First-principles data

We ran DFT-PBE on monoclinic ordered Bi2Se0.5S2.5 [P21/m] and found that its volume per atom is 27.0 Å3/atom. We ran DFT-r2SCAN on rhombohedral RuCoSi4 [R-3m] (at 5 GPa) and found that its volume per atom is 13.3 Å3/atom. When CuAu-I-type GaAs0.5Sb0.5 is calculated with PET-OMat-S (machine-learned potential), the volume per atom is 26.9 Å3/atom. We ran PET-OMat-S (machine-learned potential) on orthorhombic ordered Sn0.5Si0.5O2 [Cmmm] and found that its volume per atom is 10.2 Å3/atom. We ran DFT (LDA) on hexagonal CaPt5 [P6/mmm] and found that its volume per atom is 17.4 Å3/atom. We ran SevenNet-l3i5+D3(BJ) (machine-learned potential) on trigonal WMoS3Se [P3m1] (-1.5% biaxial strain in the (0001) plane) and found that its volume per atom is 17.6 Å3/atom. We ran DFT-r2SCAN on GaAl2N3 [P63mc] and found that its volume per atom is 10.7 Å3/atom. We ran DFT (LDA) on SnGe [I-4m2] (at 4 GPa) and found that its volume per atom is 21.4 Å3/atom. When trigonal Sc3In2AlN6 [P3m1] is calculated with DFT-PBE, the volume per atom is 14.4 Å3/atom. We ran DFT-PBEsol on orthorhombic CaPtGa [Pnma] (-2% uniaxial strain along [100]) and found that its volume per atom is 19.3 Å3/atom. When unstrained CaPtGa (Pnma) is measured, the volume is 20.14 Å³/atom (diffraction). We ran GFN1-xTB (tight binding) on monoclinic InGaAlP3 [Cm] and found that its volume per atom is 23.1 Å3/atom. When rhombohedral CuAlCr2Te6 [R3] is calculated with MACE-MPA-0 (machine-learned potential), the volume per atom is 25.4 Å3/atom. We ran DFT-r2SCAN on trigonal In3NAsSb [P3m1] (at 0.5 GPa) and found that its volume per atom is 25.6 Å3/atom. When cubic zinc(II) sulfide is calculated with DFT-PBE, the volume per atom is 20.2 Å3/atom. Experiment gives it a volume of 19.78 Å³/atom (diffraction). We ran PET-OMAD-S (machine-learned potential) on orthorhombic WSiC2 [Pmn21] (+1.5% biaxial strain in the (010) plane) and found that its volume per atom is 11.7 Å3/atom. When orthorhombic CuGe3Te4 [Cmmm] (-0.8% uniaxial strain along [001]) is calculated with CHGNet 0.3.0 (machine-learned potential), the volume per atom is 25.4 Å3/atom. When trigonal Pb3HfZr2O9 [P3m1] (+1.5% biaxial strain in the (0001) plane) is calculated with LAK, the volume per atom is 15.3 Å3/atom. We ran DFT-PBE on cubic cerium(IV) oxide (-2% uniaxial strain along [110]) and found that its volume per atom is 13.6 Å3/atom. As measured, unstrained CeO2 (Fm-3m) has a volume of 13.19 Å³/atom (295 K, diffraction). When hexagonal Au2In [P63/mmc] is calculated with SevenNet-l3i5 (machine-learned potential), the volume per atom is 19.7 Å3/atom. When YPaO4 [I41/amd] (+1.5% biaxial strain in the (001) plane) is calculated with MACE-MPA-0+D3(BJ) (machine-learned potential), the volume per atom is 13.2 Å3/atom. When orthorhombic Ni3B (trinickel boride) [Pnma] (-1.2% uniaxial strain along [010]) is calculated with PET-OMat-S (machine-learned potential), the volume per atom is 9.4 Å3/atom. Measurements on unstrained Ni3B (Pnma) find a volume of 9.48 Å³/atom (293 K, diffraction). When cubic HfOS (hafnium oxysulfide) [P213] (+1.5% biaxial strain in the (001) plane) is calculated with PET-MAD-S 1.6+D3(BJ) (machine-learned potential), the volume per atom is 15.3 Å3/atom. We ran DFT-PBE on trigonal ordered Ga0.5Al0.5N [P3m1] (P3m1 order with 33% unlike pairs) and found that its volume per atom is 11.2 Å3/atom. When GaB5P6 [Cm] (+0.75% biaxial strain in the (001) plane) is calculated with MACE-MPA-0 (machine-learned potential), the volume per atom is 13.0 Å3/atom. We ran DFT-PBE on tetragonal TiVO4 [I-4m2] (started as F222) and found that its volume per atom is 11.4 Å3/atom. When monoclinic Cs3Bi2 [C2/c] is calculated with MACE-MPA-0 (machine-learned potential), the volume per atom is 53.5 Å3/atom. When it is measured, the volume is 50.91 Å³/atom (293 K, diffraction). We ran DFT-PBE on hexagonal Cr2PBi [P-6m2] and found that its volume per atom is 18.3 Å3/atom. When hexagonal ordered Si0.5Sn0.5 [P63mc] (at 8 GPa) is calculated with DFT-PBEsol, the volume per atom is 24.3 Å3/atom. When KLaCr2O6 [P4/mmm] (at 4 GPa) is calculated with PET-OMat-S (machine-learned potential), the volume per atom is 11.4 Å3/atom. We ran DFT-PBEsol on In3GaSb4 [R3m] and found that its volume per atom is 33.1 Å3/atom. When rhombohedral AuCuCl2 [R3m] (at 1.5 GPa) is calculated with DFT-PBE, the volume per atom is 21.3 Å3/atom. When orthorhombic Hf2ZrGeO8 [C222] is calculated with DFT-PBE, the volume per atom is 13.4 Å3/atom.